First-principles data

Within HISS, a (11-20)-oriented Na2K3RbAs2 surface (P3m1, No. 156) (10.6 Å film) is found to have a theoretical electronic band gap of 0.74 eV.
A sheet of Mo2STe3 (C2/m) (1 layer) was studied in HSE06, where its theoretical electronic band gap equals 1.57 eV.
a (10-11)-oriented Al2Zn2Pd3 surface (R-3m, No. 166) (10.8 Å film) was studied in r2SCAN, where its theoretical electronic band gap equals 0.00 eV.
Within BEEF-vdW, Al2Si2SO5 (Cm) is found to have a theoretical electronic band gap of 4.62 eV.
Mo12NbTaTi2 (I4/mmm, No. 139) was studied in r2SCAN, where its theoretical electronic band gap equals 0.00 eV.
Within r2SCAN+rVV10, the (010) surface of CaMg5Cu2 (Immm) (4.1 Å film) is found to have a theoretical electronic band gap of 0.00 eV.
Within HISS, Zn3Be2SSe4 (I-4m2, No. 119) is found to have a theoretical electronic band gap of 3.45 eV.
A 2D sheet of ZrHf2S2Se4 (C2/m, No. 12) (1 layer) was studied in r2SCAN+D3(BJ), where its theoretical electronic band gap equals 1.02 eV.
Within rev-vdW-DF2, BaSeS (P21/m, No. 11) is found to have a theoretical electronic band gap of 0.81 eV.
a (110)-oriented Cu2NiIr surface (P4mm, No. 99) (5.5 Å film) was studied in MGGAC, where its theoretical electronic band gap equals 0.00 eV.
Within PBEsol, a (100)-oriented ZrS2 surface (P21/m, No. 11) (14.4 Å film) is found to have a theoretical electronic band gap of 0.92 eV. Measurements on bulk ZrS2 (C6, P-3m1) find a band gap of 1.68 eV (indirect).
Within HSE06, a (101)-oriented InPd4Y5 surface (P4/mmm, No. 123) (10.3 Å film) is found to have a theoretical electronic band gap of 0.00 eV.
a (11-20)-oriented HNiOCl surface (P63mc, No. 186) (6.6 Å film) was studied in PBEsol, where its theoretical electronic band gap equals 0.48 eV.
a (001)-oriented CdTl2GeSe4 surface (I-42m, No. 121) (13.4 Å film) was studied in r2SCAN, where its theoretical electronic band gap equals 0.00 eV. As measured, bulk CdTl2GeSe4 (I-42m) has a band gap of 1.52 eV (polycrystal, 300 K, optical absorption).
a (001)-oriented WV surface (Imma, No. 74) (4.3 Å film) was studied in PBEsol, where its theoretical electronic band gap equals 0.00 eV.
Within HSE06, the (110) surface of WIr2Ga (P4/mmm) (10.0 Å film) is found to have a theoretical electronic band gap of 0.00 eV.
ordered PtSe0.5S1.5 (P-3m1, No. 164) was studied in LDA, where its theoretical electronic band gap equals 0.24 eV.
Within r2SCAN+D4, a (100)-oriented InNa4Br5 surface (I4/m, No. 87) (19.2 Å film) is found to have a theoretical electronic band gap of 2.39 eV.
Within LDA, HfBaP2 (R-3m, No. 166) is found to have a theoretical electronic band gap of 0.00 eV.
a (010)-oriented CrV3 surface (Immm, No. 71) (8.3 Å film) was studied in r2SCAN, where its theoretical electronic band gap equals 0.00 eV.
a (10-10)-oriented GaPd2RhSc4 surface (R-3m, No. 166) (5.3 Å film) was studied in HISS, where its theoretical electronic band gap equals 0.00 eV.
CrKTe2 (R-3m, No. 166) was studied in B3LYP, where its theoretical electronic band gap equals 1.16 eV.
Bi2SSeTe (C2/m, No. 12) was studied in OFR2, where its theoretical electronic band gap equals 0.29 eV.
The (010) surface of LaYPt2 (Amm2) (7.6 Å film) was studied in HSE06, where its theoretical electronic band gap equals 0.00 eV.